Simulation summary

Compound & Symmetry & Method & Volume [Å³ per atom] & experiment \\
\hline
monoclinic Cd1 Ge1 In1 Sb3 & P21, no. 4 & r2SCANh & 33.8 & - \\
tetragonal Ga2 P1 Sb1 & I-42d, no. 122 & r2SCAN+rVV10 & 23.9 & - \\
orthorhombic Al1 Bi1 S3 & Pnma, no. 62 & r2SCAN & 21.5 & - \\
triclinic Bi2 Cu1 I7 & P1, no. 1 & r2SCAN+rVV10 & 39.3 & - \\
orthorhombic Ga3 Ge1 Mg1 N5 & C2221, no. 20 & r2SCAN & 11.5 & - \\
triclinic Bi2 O7 Si2 & P-1, no. 2 & r2SCAN & 13.4 & - \\
tetragonal Co1 Zn3 & I4/mmm, no. 139 & r2SCAN & 12.7 & - \\
trigonal Cu7 Ni2 Te12 & P-31m, no. 162 & r2SCAN+rVV10 & 21.5 & - \\
rhombohedral Ru2 Ta3 & R-3m, no. 166 & r2SCAN & 16.1 & - \\
rhombohedral In1 Na2 Rh1 S4 & R-3m, no. 166 & r2SCANh & 19.0 & - \\
hexagonal Ru1 S4 Sn3 & P63mc, no. 186 & r2SCAN & 25.4 & - \\
Ti5Si3 & I4/mcm & r2SCAN & 15.2 & Ti5Si3 (P63/mcm): volume = 15.57 Å³/atom (diffraction) \\
K4HgNiO4 & I41/amd & r2SCAN+U & 20.4 & - \\
orthorhombic As1 Ga1 In1 P1 & I212121, no. 24 & r2SCAN & 24.1 & - \\
rhombohedral K1 La1 Pb1 Sn2 Te5 & R3m, no. 160 & HSE06+D3 & 33.5 & - \\
monoclinic Ni1 O8 P2 V1 & P21/m, no. 11 & r2SCAN+U & 11.1 & - \\
tetragonal Nb1 O4 V1 & I41md, no. 109 & r2SCAN+U & 11.1 & - \\
SbSe2 & C2/m & r2SCAN+rVV10 & 27.4 & - \\
orthorhombic F5 In1 O1 Zn2 & Cmm2, no. 35 & r2SCAN+rVV10 & 12.1 & - \\
tetragonal Bi12 O20 Si1 & I-4, no. 82 & HSE06 & 16.4 & Bi12 O20 Si1 (I23): volume = 15.63 Å³/atom (diffraction) \\
rhombohedral Nb1 S3 Ti1 & R-3, no. 148 & r2SCAN & 18.4 & - \\
Ge3Te5S & Cc & r2SCAN & 36.6 & - \\
orthorhombic Ag1 Al1 Mg2 S4 & Pmn21, no. 31 & r2SCAN & 22.0 & - \\
rhombohedral As2 Se2 Te1 & R-3m, no. 166 & HSE06+D3 & 22.9 & - \\